DFT results

Q: What does DFT (PBEsol) give for Mo2Cu3Ni3 (space group P-6m2)?
A: The atomic volume is 12.0 A^3/atom.

Q: What does DFT (PBEsol) give for TiRhCu4 (space group F-43m) (remark: doubtful: the average over energy may be far from the value at the Fermi level itself, and can even change the other way)?
A: The density of electronic states g(E) within roughly 0.4 eV on either side of the Fermi level is 0.633 states/eV per atom.

Q: What does DFT (PBEsol) give for Zr2PtCo3Si2Ge2 (space group Pm) (superlattice, 2/2 stacking)?
A: The atomic volume is 14.3 A^3/atom.

Q: What does PET-OMAD-S (machine-learned potential) give for fluorite-type copper dialuminide (space group Fm-3m)?
A: The atomic volume is 15.7 A^3/atom.
In the lab, CuAl2 (I4/mcm) shows a volume of 14.96 Å³/atom (diffraction).

Task: estimate the DFT-LDA result for SnPbBi2O4Cl2 (space group Amm2) (remark: doubtful: it includes the strain energy of another functional's geometry).
Answer: heat of formation -1.50 eV/atom

Q: What does rev-vdW-DF2 give for an atomically thin sheet of GaTeSiAs?
A: The heat of formation is -0.05 eV/atom.

Q: What does r2SCAN meta-GGA give for VCoSiGe (space group P2_1/m) (superlattice, 2/2 stacking)?
A: The atomic volume is 12.8 A^3/atom.

Task: estimate the HSE06 hybrid DFT result for Sc4InGaS2 (space group P-6m2) (superlattice, 1/1 stacking).
Answer: calculated energy band gap 0.00 eV

Q: What does HSE12s give for BaAuP (space group I-4m2)?
A: The calculated energy band gap is 0.00 eV.

Q: What does MACE-MPA-0 (machine-learned potential) give for NaCaCl3 (space group R3c)?
A: The polycrystalline shear modulus in the Voigt-Reuss-Hill approximation is 10.73 GPa, the Young's modulus (Voigt–Reuss–Hill average) is 27.93 GPa, the C11 is 36.04 GPa, the C12 is 16.10 GPa, the C13 is 17.48 GPa and the C33 is 37.29 GPa.

Q: What does SevenNet-0 (machine-learned potential) give for anti-Ruddlesden–Popper Ca4As2O?
A: The heat of formation is -1.74 eV/atom.

Task: estimate the r2SCAN meta-GGA result for galena (lead sulfide) (space group Fm-3m).
Answer: vL (polycrystal) 3.683 km/s, polycrystalline transverse sound velocity 2.082 km/s and Debye temperature derived from elastic moduli 230.8 K
In the lab, it shows a longitudinal speed of sound of 3.77 km/s (galena, mean value for mineral), a transverse speed of sound of 1900 m/s (300 K, ultrasonic pulse-echo) and a Debye temperature of 225 K (cubic NaCl, calorimetric, three-dimensional Debye fit, 50 K to room temperature).

Q: What does HSE06 hybrid DFT give for Nb6CoRh (space group P-4m2) (superlattice, 2/2 stacking)?
A: The heat of formation is -0.14 eV/atom.

Q: What does HSE06 hybrid DFT give for Ta2Cr3Co (space group R-3m) (remark: doubtful)?
A: The net spin moment is 0.74 μB/atom.

Task: estimate the r2SCAN meta-GGA result for ceria (CeO2) (space group Fm-3m).
Answer: polycrystalline shear modulus in the Voigt-Reuss-Hill approximation 78.18 GPa, Young's modulus (Voigt–Reuss–Hill average) 206.5 GPa, C11 363.9 GPa, C12 105.5 GPa, C44 55.18 GPa and ν (Hill average) 0.321
In the lab, it shows a shear modulus of 82.7 GPa (cubic fluorite, ceramic, ultrasonic shear sound speed and XRD density), a Young's modulus of 249 GPa (fluorite, polycrystal, 298 K), a C11 of 403 GPa (fluorite, single crystal, 298 K), a C12 of 105 GPa (fluorite, single crystal, 298 K), a C44 of 60 GPa (Brillouin scattering) and a Poisson's ratio of 0.3 (fluorite).

Task: estimate the DFT-LDA result for Ti (space group Im-3m).
Answer: calculated energy band gap 0.00 eV
When it is measured, the band gap is 0 eV (β (bcc), metallic, no gap).

Q: What does rVV10 give for α-tantalum hemicarbide (space group P-3m1)?
A: The atomic volume is 14.2 A^3/atom.
In experiments on it, the volume is 13.77 Å³/atom (293 K, diffraction).

Task: estimate the r2SCAN-L result for CaHgGe (space group P63/mmc) (remark: doubtful).
Answer: density of electronic states g(E) within roughly 0.4 eV on either side of the Fermi level 0.198 states/eV per atom

Task: estimate the DFT (PBEsol) result for Pt2SnGeO2 (space group Pc) (superlattice, 2/2 stacking).
Answer: harmonic average of the effective mass of holes over crystal directions 1.075 m₀

Task: estimate the DFT-LDA result for Ba2Mg2BiSbH2 (space group P4mm) (superlattice, 1/1 stacking) (remark: doubtful: it includes the strain energy of another functional's geometry).
Answer: heat of formation -0.74 eV/atom

Q: What does DFT-LDA give for D019 WIr3?
A: The density of electronic states g(E) within roughly 0.4 eV on either side of the Fermi level is 0.574 states/eV per atom.

Q: What does PBEsol+SOC give for NaTbSe2 (space group R-3m)?
A: The highest spin moment of any atom is 5.695 Bohr magnetons and the maximum absolute site-resolved orbital moment m_orb is 1.311 Bohr magnetons.

Q: What does SevenNet-0+D3(BJ) (machine-learned potential) give for SrAgBiS3 (space group P21/m)?
A: The atomic volume is 23.8 A^3/atom.

Q: What does DFT (PBEsol) give for Ti2SeS (space group P-6m2) (superlattice, 1/1 stacking)?
A: The density of electronic states g(E) within roughly 0.4 eV on either side of the Fermi level is 0.578 states/eV per atom.

Task: estimate the DFT (PBEsol) result for NbMo4 (space group I4/m).
Answer: density of electronic states g(E) within roughly 0.4 eV on either side of the Fermi level 0.544 states/eV per atom

Task: estimate the HSE06 hybrid DFT result for Cr3N (space group P6_322).
Answer: calculated energy band gap 0.00 eV

Task: estimate the HSE06+D3 result for an atomically thin sheet of VSe2H (two monolayers in the same orientation, selenium above selenium).
Answer: calculated minimum direct band gap 2.563 eV and adhesion energy between the two layers 0.265 J/m²

Task: estimate the LAK result for ScGaNb2O8 (space group P-1) (2 + 2 superlattice) (remark: doubtful: it includes the strain energy of another functional's geometry).
Answer: heat of formation -3.07 eV/atom

Task: estimate the r2SCAN meta-GGA result for Zr2GaC (space group R3m).
Answer: a 3.317 Å, unit cell dimension c 21.46 Å, mass density 6.436 g/cm3, mean nearest-neighbor separation 2.468 Å and mean separation ⟨d⟩ between zirconium and its 3 closest neighbors 2.296 Å

Task: estimate the DFT (PBEsol) result for Co6AlGa (space group P4/nmm) (2 + 2 superlattice).
Answer: net spin moment 0.93 μB/atom

Task: estimate the AM05 result for PdAuSn8 (space group C222) (superlattice, 1/1 stacking).
Answer: density of electronic states g(E) within roughly 0.4 eV on either side of the Fermi level 0.417 states/eV per atom

Task: estimate the r2SCAN meta-GGA result for Sr4Ag4AsPBi2 (space group P3m1) (1 + 1 superlattice).
Answer: atomic volume 27.3 A^3/atom